Calculated properties

Compound & Space group & System & Theory & Volume [Å³ per atom] & experimental value \\
\hline
trigonal Al₃InN₂As₂ & P3m1, no. 156 & - & r2SCAN-L & 17.5 & - \\
orthorhombic Zn₂SeTe & Pmn2₁, no. 31 & - & TPSS & 25.7 & - \\
L12-ordered Pt₃Co & - & +1.5% biaxial strain in the (001) plane & DFT-r2SCAN & 14.7 & unstrained Pt3Co (Pm-3m): volume = 14.06 Å³/atom (diffraction) \\
orthorhombic Al₄P₃Sb & Amm2, no. 38 & -1.2% uniaxial strain along [100] & PET-OMAD-S (machine-learned potential) & 22.3 & - \\